| compound | space group | case | method | calculated band gap [eV] | expt. |
|---|---|---|---|---|---|
| monoclinic Nb$_2$Re$_2$S$_7$Te | Pm, monoclinic | [010] axis strained by +1.5%, remaining dimensions unchanged | HISS | 1.07 | - |
| HfCl4 | P2/c | +1% biaxial strain in the (001) plane | HSE06@PBE | 5.43 | - |
| monoclinic PtPd$_3$Ni$_4$ | Cm, monoclinic | ferromagnetic configuration | N12 | 0.00 | - |
| tetragonal WC | P4/nmm, tetragonal | - | rSCAN | 0.00 | WC (P-6m2): band gap = 0 eV (a metal, no gap) |
| trigonal MoSiO$_2$ | P3m1, trigonal | under 1 GPa | HSE06 | 0.00 | - |
| stannite Cu2CdSnS4 | I-42m | -1% uniaxial strain along [110] | SOGGA | 0.00 | unstrained Cu2CdSnS4 (I-42m): band gap = 1.41 eV |
| monoclinic Na$_4$MgSi$_2$Se$_6$ | C2, monoclinic | under uniaxial strain of -1% in the [100] direction | HSE06 | 3.78 | unstrained Na4MgSi2Se6 (C2): band gap = 2.85 eV (UV-vis-NIR diffuse reflectance) |
| monoclinic Na$_2$AuCoO$_4$ | Pm, monoclinic | under 8 GPa | HSE06 | 3.39 | - |